Computed values

Crystal; Space group; System; Method; Computed min. direct gap [eV]; observed
tetragonal TlInSe2; I4/mcm; -; HSE06@PBE; 1.123; smallest direct gap 1.36 eV (TlSe type, single crystal, forbidden direct transition, extrapolated to zero pressure, optical absorption)
zinc blende beryllium selenide; F-43m, cubic; -; HSE06@PBE; 5.440; smallest direct gap 5.5 eV (zincblende, direct gap at zone centre)
InScO3; R-3; -; HSEsol; 4.981; -
InAl2As3; Cm; -; PBEsol; 1.044; -
SnGe3Se3Te; Pm, monoclinic; -; rev-vdW-DF2; 0.651; -
rutile magnesium difluoride; P4_2/mnm, tetragonal; under biaxial strain of -2.4% in the (001) plane; PBEsol; 7.076; unstrained MgF2 (P42/mnm): band gap 12.2 eV
GaP (gallium monophosphide); -; under biaxial strain of -2% in the (001) plane; GW (G0W0@PBE); 2.459; unstrained GaP (zincblende, F-43m): smallest direct gap 2.78 eV (300 K)
Zr2GeO6; Immm, orthorhombic; -; PBE0@PBE; 3.198; -
BaSrZr2O6; Amm2; -; HSE06@PBE; 5.477; -
TiZrLi4Si2O10; P4mm, tetragonal; -; PW91+U; 3.995; -
2H-carborundum; -; -1.5% [0001] uniaxial strain; HSE06@PBE; 4.970; unstrained SiC (cubic, F-43m): smallest direct gap 6.0 eV (300 K)
As2S3 (arsenious sulfide); P-1, triclinic; -2.25% [100] uniaxial strain; PBE+D3(BJ); 1.875; unstrained As2S3 (phase not stated): smallest direct gap 2.9 eV (single crystal, 10 K, strong direct-transition edge, optical absorption)
In2SrSbP; P6_3mc, hexagonal; -; PBE0@PBE; 0.535; -
ordered HfS0.5Se1.5; -; freestanding sheet; r²SCAN; 1.077; -
tantalum vanadium oxide Ta3VO10; Pm, monoclinic; 5 GPa; HSE06; 3.196; -
Zn3SSeTe; P3m1, trigonal; under biaxial strain of +0.75% in the (0001) plane; PBE; 0.339; -
β-trigermanium tetranitride; P6_3/m, hexagonal; -; HSE06@PBE; 3.430; -
thallium tin lead iodide Tl2SnPbI6; P4/mmm, tetragonal; -; GW (G0W0@PBE); 0.821; -
cubic perovskite barium zirconium oxide; -; under biaxial strain of -2% in the (111) plane; GW (G0W0@PBEsol); 4.808; unstrained BaZrO3 (cubic perovskite, Pm-3m): smallest direct gap 4.86 eV (UV-visible transmittance)
CSi3O8; P3, trigonal; -; HSE06; 7.700; -
Sn3S5Se; P3m1, trigonal; +3% [0001] uniaxial strain; HSE06@PBE; 1.943; -
Ga4TeSeS2; P3m1, trigonal; -; GW (G0W0@PBEsol); 0.992; -
CdSnO3 (cadmium metastannate); Pnma, orthorhombic; -; HSE06; 2.497; optical gap 3.0 eV (at an unstated temperature)
Ga3P2N; Cmc2_1, orthorhombic; +1.6% [001] uniaxial strain; HSE06@PBE; 2.487; -